C20H16Br2 (P-1), at 1.5 GPa
functional: HSE06+D3
volume per atom: 9.6 Å^3/atom
experimental value: C20H16Br2 (P-1) at ambient pressure: volume 10.60 Å³/atom (133 K, diffraction)

MoSTe (R-3m)
functional: rev-vdW-DF2
volume per atom: 20.8 Å^3/atom

AlGaN2 (P-3m1)
functional: HSE06
volume per atom: 8.8 Å^3/atom

cubic Laves phase ScNi2
functional: SevenNet-l3i5 (machine-learned potential)
volume per atom: 13.7 Å^3/atom
experimental value: volume 13.72 Å³/atom (diffraction)

Fe3GaSn2 (P6/mmm)
functional: WC
remark: not the ground state
volume per atom: 16.4 Å^3/atom

Ca2MgRu2 (Immm)
functional: PET-OMat-S (machine-learned potential)
volume per atom: 22.1 Å^3/atom

IrPtCo6Si4 (Pm), +0.5% biaxial strain in the (001) plane
functional: PBEsol
volume per atom: 11.3 Å^3/atom

CaLaGaSi (Amm2)
functional: PBEsol
volume per atom: 25.1 Å^3/atom

Hf (Im-3m)
functional: PBEsol
volume per atom: 21.2 Å^3/atom
experimental value: Hf (P63/mmc): volume 22.38 Å³/atom (diffraction)

Sr2HFBr2 (P-4m2)
functional: HSE06
volume per atom: 22.1 Å^3/atom

Ge3Si3C4 (R3m), at 1 GPa
functional: rev-vdW-DF2
volume per atom: 13.2 Å^3/atom

SrTa2O6 (P-31m)
functional: r²SCAN
volume per atom: 14.5 Å^3/atom
experimental value: SrTa2O6 (Pnma): volume 13.12 Å³/atom (diffraction)

P (Pm-3m)
functional: r²SCAN+D3(BJ)
volume per atom: 14.1 Å^3/atom
experimental value: P (Cmce): volume 19.03 Å³/atom (293 K, diffraction)

La2Ti2O5Se2 (I4/mmm)
functional: MACE-MPA-0+D3(BJ) (machine-learned potential)
volume per atom: 16.6 Å^3/atom

C6H8Al2O4 (P-1), at 3 GPa
functional: PET-OMat-S+D3(BJ) (machine-learned potential)
volume per atom: 8.6 Å^3/atom

BaNiC2O6 (R-3m)
functional: r²SCAN
remark: not the ground state
volume per atom: 12.0 Å^3/atom

Cd2PtSn (Cmc21), -0.5% uniaxial strain along [001]
functional: PET-OMat-S (machine-learned potential)
volume per atom: 21.6 Å^3/atom

chalcopyrite CuBSe2, at 6 GPa
functional: PBEsol
volume per atom: 15.8 Å^3/atom

Nb2WCo4Ag (Pmmm), -3% uniaxial strain along [100]
functional: PET-OMat-S (machine-learned potential)
volume per atom: 13.7 Å^3/atom

Lu3O4At (P4/mmm)
functional: PBEsol
volume per atom: 17.0 Å^3/atom

Hf2Ge (I4/mcm), -3% uniaxial strain along [110]
functional: vdW-DF3-opt1
volume per atom: 18.5 Å^3/atom

ZnSnGePAs (P1)
functional: r²SCAN
volume per atom: 22.0 Å^3/atom

C6H6In2F2Se4 (P-1), at 1 GPa
functional: r²SCAN+D3(BJ)
volume per atom: 15.4 Å^3/atom

ScPt2Cd (P4/mmm), at 20 GPa
functional: PET-OMAD-S (machine-learned potential)
volume per atom: 15.3 Å^3/atom